First-principles data

r²SCAN with spin-orbit coupling predicts that Ag7AsS6 (#198) (at the r2SCAN geometry) has a calculated band gap of 0.8 eV.
PBE+D3 gives Ce7Ni3 (#186) (remark: it relaxed far from the starting structure) a spin moment of Ce of 0.00 μB.
r2SCAN gives scheelite-type SrMoO4 a calculated least direct gap of 4.16 eV.
PBE0 predicts that LaPO4 (#14) has a lattice constant a of 6.498 Å, a lattice constant b of 7.100 Å, a lattice constant c of 8.274 Å and a cell angle β of 126.06 degrees. Experiment gives it a = 6.839, b = 7.075, c = 6.508 Å (monazite, P21/n setting, powder XRD, on the paper's own axes).
revPBE predicts that face-centered cubic Ni has a volume of 11 Å³/atom. Experimentally, Ni (Fm-3m) has a volume of 10.94 Å³/atom (293 K, diffraction).
rVV10 predicts that C14 TiCr2 (#194) has an elastic constant C33 of 295 GPa, an elastic constant C44 of 58.7 GPa and an elastic constant C66 of 87.6 GPa.
r²SCANh gives cubic double perovskite Ba2MgWO6 (remark: without LO-TO splitting) a highest zone-center phonon frequency of 827 cm-1. In experiments on it, the highest zone-centre phonon is 812 cm⁻¹ (powder, Raman).
HSE06 gives pyrite-type NiS2 (#205) a formation energy of -0.6 eV/atom. In experiments on it, the formation enthalpy is -131.4 kJ/mol, or -0.454 eV/atom (298 K).
BLYP predicts that CoSb3 (Im-3) has a calculated band gap of 0.0 eV. In experiments on CoSb3 (Im-3), the band gap is 0.23 eV (skutterudite).
rVV10 gives L21 Co2VGa a volume of 12 Å³/atom. Measurements on it find a volume of 12.08 Å³/atom (diffraction).
BEEF-vdW predicts that alpha-Bi2Mo3O12 (remark: it relaxed far from the starting structure) has a volume of 15 Å³/atom. In experiments on it, the volume is 13.99 Å³/atom (diffraction).
vdW-DF-cx predicts that HgF2 (Fm-3m) has a volume of 14 Å³/atom. When it is measured, the volume is 14.17 Å³/atom (diffraction).
B3LYP predicts that Li2GeO3 (#36) (remark: without LO-TO splitting) has a highest zone-center phonon frequency of 797 cm-1.
r²SCANh predicts that Ag2MoI4O14 (#15) has a formation energy of -0.6 eV/atom.
G₀W₀@r²SCAN predicts that Tl2Hg3Te4 (#15) (geometry optimized at the r²SCAN+rVV10 level) has a calculated least direct gap of 1.46 eV. In experiments on it, the optical gap is 0.9 eV (at an unstated temperature).
PBE predicts that inverse Heusler Fe2CoSi (#216) has a net magnetic moment of 1.2 μB/atom. In experiments on it, the saturation moment per atom is 1.3 μB (polycrystal, 1.8 K, SQUID magnetometry).
LAK predicts that PbVO2(SeO3)F (Pbca) has a calculated band gap of 3.2 eV. In experiments on PbVO2(SeO3)F (orthorhombic), the band gap is 2.69 eV.
PBEsol with its own U and V gives GdFe3(BO3)4 (#155) (geometry optimized at the r²SCAN+U level) a spin moment of Gd of 6.84 μB.
r²SCAN+U gives magnetoplumbite (PbFe12O19) a formation energy of -1.7 eV/atom.
optB86b-vdW predicts that rock-salt KBr (#225) has an elastic constant C33 of 41.8 GPa, an elastic constant C44 of 4.8 GPa and an elastic constant C66 of 4.8 GPa. In the lab, KBr (Fm-3m) shows a C44 of 5.05 GPa (single crystal, 293 K, ultrasonic).
HSEsol predicts that 9R-BaRuO3 (R-3m) has a lattice constant a of 5.687 Å and a lattice constant c of 21.311 Å. Experimentally, it has a = 5.75, c = 21.6 Å (9R, ceramic).
vdW-DF3-opt2 predicts that zincochromite (ZnCr2O4) has an elastic constant C33 of 258 GPa, an elastic constant C44 of 70.6 GPa and an elastic constant C66 of 70.6 GPa.
r²SCAN+D4 gives MgO (Fm-3m) a highest phonon at Γ with LO-TO splitting of 724 cm⁻¹ and a LO phonon at Γ of 724 cm⁻¹. Experimentally, it has a zone-centre LO phonon of 718 cm⁻¹ (NaCl type).
PBEsol predicts that Li2In2GeSe6 (Cc) has a volume of 25 Å³/atom. When Li2In2GeSe6 (Cc) is measured, the volume is 25.68 Å³/atom (296 K, diffraction).